C9H20Br4ClN (I-4): theory against experiment

Volume. Calculations give 10.88 Å³/atom with r²SCAN+rVV10. Experiment gives 11.22 Å³/atom (123 K, diffraction).